DFT results

LuCoIrGe2 [I-4m2, #119] was studied in HISS, where its calculated E_g equals 0.00 eV.
HfWSe2Te2 [P-6m2, #187] (on the lattice of VWSe2Te2) was studied in rVV10, where its lowest zone-centre optic mode frequency (negative when imaginary) equals 24.38 1/cm.
Ba2P [Pnnm, #58] was studied in WC, where its mean atomic volume equals 43.6 A^3/atom.
Na3Cl2Br [P-3m1, #164] was studied in mTASK, where its calculated smallest valence-to-conduction band gap at the same k-point equals 9.002 eV.
Ba6InGaO10 [I-42m, #121] was studied in MACE-MPA-0 (machine-learned potential) (remark: doubtful: the cell and its end members may not have kept one structure), where its alloy formation enthalpy from the I4/mcm parent compounds Ba3GaO5 and Ba3InO5 equals 5.853 meV/atom.
As measured, K2TiCl6 (Fm-3m) has a volume of 26.08 Å³/atom (diffraction). Within r2SCAN+SOC, potassium hexachlorotitanate [P-3m1, #164] is found to have a mean atomic volume of 26.2 A^3/atom.
MgCdZn2O4 [I-4m2, #119] (+3% biaxial strain in the (001) plane) was studied in MACE-MPA-0 (machine-learned potential), where its mean atomic volume equals 11.4 A^3/atom.
Within PBEsol, In4SbP3 [Pm-3m] is found to have a density of electronic states g(E) within roughly 0.2 eV on either side of the Fermi level of 0.569 states/eV per atom.
SrPd2Al3 [P6/mmm, #191] was studied in HSE06, where its calculated E_g equals 0.00 eV.
As measured, unstrained BN (3-layer polytype, R3m) has an optical gap of 5.95 eV (8 K, micro-photoluminescence). Within LDA, r-boron nitride (+2% biaxial strain in the (0001) plane) is found to have a calculated E_g of 3.79 eV.
L12 Ni3Ge [Pm-3m, #221] (-4.5% biaxial strain in the (111) plane) was studied in PBEsol, where its mean atomic volume equals 10.3 A^3/atom.
Experiment gives C (Fd-3m) a volume of 5.67 Å³/atom (313 K, diffraction). C [R-3m] was studied in LDA, where its mean atomic volume equals 8.9 A^3/atom.